- Au4GeO4 (P42/n): r²SCAN volume 15.8 Å^3/atom
- (001) TiMo surface (Pmmn), film 8.9 angstroms in thickness: EAM (force field) surface energy per unit area 1.50 J m-2
- FePd3Cu (Cmcm), (010) surface, 8.9 Å film: vdW-DF-C09 DOS near EF (about ±0.2 eV) 0.488 states/eV per atom, spin polarisation near the Fermi level -32.64 %, largest atomic spin magnetic moment 3.323 μB
- (110) half-Heusler ScNiBi surface, film 4.4 angstroms in thickness: GGA-PBEsol surface energy per unit area 1.25 J m-2
- HfTe5 (Cmcm), Na substituting for Hf, 1 in 6: r²SCAN (remark: doubtful: it includes the strain energy of another functional's geometry) substitution energy E_sub 2.55 eV
- Ta2Nb2As3P5 (P1): HSE06 (remark: doubtful: it includes the strain energy of another functional's geometry) alloy formation enthalpy from the Cm parent compounds TaNbAs4 and TaNbP4 14.32 meV per atom
- Mg3ZnW4N8 (C2/m): N12 calculated electronic band gap 0.72 eV
- BaSrPt2Ga2 (P-3m1), (11-20) surface, 6.5 Å film: r2SCAN+SOC (remark: doubtful: it includes the strain energy of another functional's geometry) surface energy per unit area 0.89 J m-2
- ZrIr2Pd (P4/mmm): r²SCAN DOS near EF (about ±0.4 eV) 0.661 states/eV per atom
- Mo4S7Te (P3m1), Re substituting for Mo (site 4 of 4), 1 in 12: GFN1-xTB (tight binding) (remark: doubtful: it relaxed to a cell whose proportions differ from the given one's by over 8%) calculated maximum bandgap in the neighbourhood of the Fermi energy 0.644 eV, calculated ε(lowest unoccupied) − ε(highest occupied) 0.000 eV
- CrB-type LaGa: r²SCAN enthalpy of formation -0.69 eV per atom
- (10-10) HfRhGe surface (P-62m), film 11.3 angstroms in thickness: GGA-PBEsol DOS near EF (about ±0.2 eV) 0.712 states/eV per atom
- In6AsP5 (P31m): r²SCAN me* 0.07 mₑ
- Cd2MgZnSTe3 (Cm): r²SCAN hole eff. mass (directional harmonic avg.) 0.331 mₑ, alloy formation enthalpy from the P3m1 parent compounds Cd2Zn2STe3 and Cd2Mg2STe3 2.508 meV per atom
- (001) Ba5As2 surface (C2/c), film 4.3 angstroms in thickness: r²SCAN surface energy per unit area 0.37 J m-2
- (110) Ca2RuRhO6 surface (C2/m), film 11.9 angstroms in thickness: SevenNet-0 (machine-learned potential) surface energy per unit area 1.12 J m-2
- (10-10) In4PAs3 surface (R-3m), film 5.7 angstroms in thickness: SG4 vacuum work function 4.41 eV
- InGaS3 (Cc): TPSS (remark: doubtful: the cell and its end members may not have kept one structure) alloy formation enthalpy from the Cc parent compounds Ga2S3 and In2S3 14.04 meV per atom
- (010) Ga3AlN2As2 surface (Cm), film 3.5 angstroms in thickness: GGA-PBEsol E_vac − E_CBM 3.24 eV
- IrPdNi2Si2 (P4mm): r2SCAN+rVV10 DOS near EF (about ±0.4 eV) 0.357 states/eV per atom
- La2CuSi2 (C2/m), (010) surface, 6.3 Å film: HISS calculated electronic band gap 0.00 eV
- Fe4PtNi, (110)-cut slab, ≈8-Å-thick layer with the outermost Fe substituted by Ru, indices in the ordered crystal's lattice basis: GGA-PBEsol mean NN distance 2.496 Å, geometric thickness (center to center of the outermost atoms) 6.548 Å, substituent–host NN distance in the slab 2.475 Å
- Ca2NH (Fd-3m): PET-OMat-S (machine-learned potential) volume 16.1 Å^3/atom [observed: volume 16.28 Å³/atom (293 K, diffraction)]
- Si (Ia-3), substitutional molybdenum dopant (Mo_Si), 1/64 substitution: r²SCAN substitution energy E_sub 1.83 eV